DFT-r2SCAN gives RaZrO3 (Pm-3m) a computed band-gap energy of 3.72 eV.
TASK gives CuGeP2 (I-42d) (biaxially strained by +1% in the (001) plane) a computed band-gap energy of 0.00 eV.
N12 predicts that TlPS2Se2 (P1) (on the lattice of InPS2Se2) has a computed lowest direct band-gap energy E_dir of 1.097 eV.
DFT-r2SCAN predicts that Pt3Al (Pm-3m) (-0.8% biaxial strain in the (110) plane) has a lowest optical phonon frequency at Γ (imaginary shown as negative) of 97.01 cm^-1.
DFT-PBEsol gives MgLa2GaN (P4/mmm) (remark: without LO-TO splitting) a maximum zone-center phonon frequency (no LO-TO splitting) of 456 cm^-1.
AM05 predicts that TaRuAgCu (Pmmm) has a computed band-gap energy of 0.00 eV.
DFT-r2SCAN gives Pd7Li (Fm-3m) (on the lattice of Pd7Ni) a lowest optical phonon frequency at Γ (imaginary shown as negative) of 93.77 cm^-1.
DFT (LDA) gives molybdenum diphosphide (Cmc2_1) a computed band-gap energy of 0.00 eV. Experiment gives it a band gap of 0 eV (orthorhombic Cmc21, metallic, no gap).
r2SCAN+D3(BJ)-ATM gives Ca3CdO4 (Pmmm) (biaxially strained by -1% in the (001) plane) (remark: without LO-TO splitting) a maximum zone-center phonon frequency (no LO-TO splitting) of 473 cm^-1.
r2SCAN+rVV10 gives Ta4Rh4Ga2BiSb (I-4) (remark: doubtful) a CBM effective mass of 0.30 m0.
r2SCAN+D3(BJ) gives yttrium selenide fluoride (P4/nmm) a CBM effective mass of 0.39 m0.
mBEEF predicts that Zn2Ni3As (R-3m) (remark: doubtful: it includes the strain energy of another functional's geometry) has a formation enthalpy of -0.20 eV per atom.
DFT-r2SCAN gives ordered Sc0.5Al0.5N (R-3m) (5 GPa) a dilatation ΔV/V of -1.999 %.
BLYP gives BaLa2O2 (I4/mmm) (remark: doubtful: it relaxed to a cell whose proportions differ from the given one's by over 8%; without LO-TO splitting) a maximum zone-center phonon frequency (no LO-TO splitting) of 360 cm^-1.
DFT-r2SCAN gives SrPbHf2O6 (Imm2) (uniaxial [001] strain of +2%) a distance from lead to the furthest atom in its first coordination sphere of 2.797 angstrom and a mean lateral strain ε_lat of -0.547 %.
DFT-r2SCAN predicts that Mg2TaAlB8 (P6/mmm) has a formation enthalpy of -0.35 eV per atom.